Computed values

DFT (r2SCAN) gives LaMn₂F₁₁ (space group No. 140) a magnetic moment per atom of 0.00 Bohr magnetons per atom.

DFT-PBEsol gives Sr₂ScNbO₆ (space group No. 87) (+3% uniaxial strain along [100]) a V/N of 13.1 Å3/atom.

rSCAN predicts that CoIr₂Si₆ (space group No. 164) has a near-Fermi-level density of states (DOS, window half-width ≈ 0.2 eV) of 0.308 states/eV per atom.

RPBE predicts that PbHfO₂S (space group No. 123) has a ΔH_f of -1.95 eV atom⁻¹.

DFT-PBEsol gives L10 CoPt (space group No. 123) a magnetic moment per atom of 1.11 Bohr magnetons per atom. In the lab, it shows a net moment of 1.2 μB/atom.

PW91 predicts that a sheet of ZnSnBr₆ (+4% biaxial strain in its plane) has a CBM effective mass of 1.08 m_e.

HSE06@PBE predicts that BaAl₂ZrO₆ (space group No. 123) (at 5 GPa) has a calculated E_g^dir of 4.098 eV.

DFT-PBEsol gives Ge₇C (space group No. 12) (+1.5% biaxial strain in the (001) plane) a V/N of 20.3 Å3/atom.

BLYP predicts that Al₄P₃As (space group No. 160) has a directional harmonic mean hole mass ⟨1/m_h*⟩⁻¹ of 0.339 m_e, a Voigt–Reuss–Hill shear modulus of 46.96 GPa, a Young's modulus E in the Hill approximation of 115.1 GPa, a C11 of 140.2 GPa and a C12 of 39.22 GPa.

DFT-PBE predicts that VW₂CN₂ (space group No. 8) (+3% biaxial strain in the (010) plane, other dimensions held) has a near-Fermi-level density of states (DOS, window half-width ≈ 0.2 eV) of 0.378 states/eV per atom, an E(ε) − E(0) of 48.77 meV/atom and a direction-averaged in-plane stress σ_ip (positive for tension) of 24.47 GPa.

DFT-PBE predicts that Pt₂Pd (space group No. 164) has a lowest optical phonon frequency at Γ (imaginary shown as negative) of 66.55 1/cm.

PBE+U predicts that CdCo₃O₄ (space group No. 167) has a ΔH_f of -1.02 eV atom⁻¹.

GFN1-xTB (tight binding) gives TaNbW₂Se₈ (space group No. 187) a V/N of 18.4 Å3/atom.

DFT-PBE gives V₂NbMoO₈ (space group No. 65) (+1% biaxial strain in the (100) plane) a V/N of 11.1 Å3/atom.

r²SCAN+D3(BJ) predicts that HS (space group No. 92) has a C33 of 17.14 GPa and a C44 of 8.58 GPa.

DFT-PBEsol gives cinnabar mercury telluride (+2.25% biaxial strain in the (0001) plane) a V/N of 30.6 Å3/atom. Experimentally, unstrained HgTe (F-43m) has a volume of 33.85 Å³/atom (diffraction).